Calculated properties

Within HSE06, LaBi7Zn16V8O48 (P1) is found to have a computed energy gap including spin-orbit interaction of 4.01 eV.
SrHg12Cd11O24 (C2/m) was studied in r2SCANh, where its ρ_calc equals 8.71 g/cm³ and its energy relative to competing phases equals 4 meV per atom.
Within r²SCAN, a dilute Y solute in Zr8N5 (P-4m2) is found to have an enthalpy of solution of Y substituting for Zr of 0.16 eV, a Zr-site substitutional solution enthalpy of Y at solute saturation of 0.49 eV and a relaxation volume of Y on the Zr site of 4.9 Å³.
Within RPBE, the WC-type ZrTe (10-10) surface (slab: large) is found to have a DFT-RPBE adsorption energy E_ads of H of -1.24 eV.
Nb14Al28C35F (R3) (without spin polarization) was studied in r²SCAN, where its ρ_calc equals 4.73 g/cm³, its cohesive energy per atom equals 6.21 eV/atom and its DOS(EF) equals 0.144 per eV per atom.
Within r²SCAN, SrTm2O4 (Pnma) is found to have a mean atomic volume of 14.0 Å^3/atom. Measurements on it find a volume of 14.26 Å³/atom (diffraction).
Within the study of a defect (r2SCAN+rVV10, against HSE06's band edges), interstitial H in CuCd2GaSe4 (I-42m) is found to have a formation energy of the defect with the Fermi level at mid-gap, under growth conditions that favour it of 1.44 eV.
Within r²SCAN, the (210) surface of PrRhAl (Pnma) is found to have a γ_surf of 1.19 J/m^2.
Within evGW0 from r2SCAN, HfZrO4 (P-1) is found to have a minimum vertical QP gap in eigenvalue-only self-consistent GW with fixed W (evGW0) of 6.10 eV.
Within r²SCAN, Ir5Pd (Cmmm) is found to have a ΔEf of 0.09 eV/atom.
Within HSEsol, Tl7AgTi8W8O40F8 (Cm) is found to have a net magnetic moment μ of 0.00 μ_B/atom.
Ba16MoTe7O40 (P-1) was studied in G0W0 with spin-orbit coupling, where its computed band gap Eg equals 4.75 eV.
Co in an interstitial position in Ag2InBSe4 (I-4) was studied in r2SCAN, against HSE06's band edges, where its donor ionisation energy (EC − ED) equals 0.34 eV and its depth of the deepest CTL from the closest band edge equals 0.36 eV.
Within r2SCAN+rVV10, the (110) surface of Be2SnSiP4 (I-4) is found to have an electron affinity χ from a semilocal functional of 4.41 eV and an ionisation energy I at the semilocal level of 5.55 eV.
CaHgO2 (R-3m) was studied in evGW0 from r2SCAN, where its minimum vertical QP gap in eigenvalue-only self-consistent GW with fixed W (evGW0) equals 5.06 eV.
MgHgZn2Se4 (I-42m) was studied in r2SCAN+rVV10, where its mean atomic volume equals 24.8 Å^3/atom.